First-principles data

the study of adsorption in HSE06+D4 (starting from r2SCAN's structures) run on Hf4In3C2(0001) (P6_3/mmc) finished: energy change on hydrogen adsorption using the HSE06 hybrid functional with Grimme's D4 dispersion = 0.34 eV
r²SCAN run on AlTiN2 (P4/mmm) finished: formation energy from the elements = -1.5 eV atom⁻¹
r²SCAN run on Y2In4O9 (P-3c1) finished: average volume per atom = 13 A^3/atom
r2SCAN+rVV10 run on AgBeGaTe3 (Cm) finished: average volume per atom = 27 A^3/atom
r²SCAN run on B13C3N12 (P-3m1) finished: density = 2.16 g/cm^3, energy relative to competing phases = 38 meV atom⁻¹, cohesive energy = 6.87 eV atom⁻¹
r²SCAN run on Be13Al2Si13P28(0 0 1) (P1) (remark: may be polar) finished: E_surf = 1.2 J m⁻²
r²SCAN run on W2Mo2C3 (Pmn21), (101) surface finished: E_surf = 3.0 J m⁻²
r²SCAN run on B2 VFe finished: average volume per atom = 13 A^3/atom [measured: volume 12.32 Å³/atom (diffraction)]
r²SCAN run on ZnGeN2 (I-42d) finished: magnetic moment per atom = 0.0 Bohr magnetons per atom
r²SCAN run on RuAsP (P2_1/c) finished: density = 7.31 g/cm^3, energy relative to competing phases = 11 meV atom⁻¹, cohesive energy = 4.74 eV atom⁻¹ [measured: RuAsP (loellingite, Pnnm): density 7.41 g/cm³ (298 K)]
r²SCAN run on CaNi4Sn (F-43m) finished: average volume per atom = 14 A^3/atom
r2SCAN+rVV10 run on BiSnNb2S4 (P2_1/c) (remark: the magnetic order is undecided) finished: magnetic moment per atom = 0.0 Bohr magnetons per atom
r²SCAN run on Mo3Te2O15 (Cc) finished: density = 5.31 g/cm^3, energy relative to competing phases = 18 meV atom⁻¹, cohesive energy = 4.80 eV atom⁻¹
r2SCAN+U, at the excited state's structure run on Ca3(BO3)2 (R-3c) finished: Ce³⁺ 5d level depth below the CBM = 1.36 eV
r²SCAN run on NiTlBi2(1 0 1) (Pnma), no spin finished: E_vac − E_F = 3.7 eV
r²SCAN run on ReAlSi (Cmcm) finished: formation energy from the elements = -0.5 eV atom⁻¹
r²SCAN run on Co12Zn3InN3 (R3m) finished: bulk modulus K = 192 GPa
HSE run on monoclinic LaTaO4 finished: formation energy from the elements = -3.4 eV atom⁻¹
r²SCAN run on Ca2Al2SiO7 (P2_1) finished: bulk modulus K = 109 GPa [measured: Ca2Al2SiO7 (alloy, P-421m): bulk modulus 106.1 GPa (synchrotron X-ray diffraction)]
r2SCAN+U+rVV10 run on CuGa3O5(0001) (P-6m2) finished: E_surf = 1.4 J m⁻²
HSE06 without dispersion (on r2SCAN+rVV10's structures) run on SiPSe (C2), scheme: MBD, parts: layers finished: exfoliation energy (HSE06, no vdW correction) = -1.2 meV Å⁻²
HSE run on Fe2(SO4)3 (R-3) finished: computed E_gap = 3.8 eV
r²SCAN run on scheelite-type HfGeO4 finished: density = 8.45 g/cm^3, energy relative to competing phases = -14 meV atom⁻¹, cohesive energy = 6.42 eV atom⁻¹
a fit to the RPA's screening (on r2SCAN's bands) run on TlOCN (Ima2) finished: inverse screening length = 1.25 Å⁻¹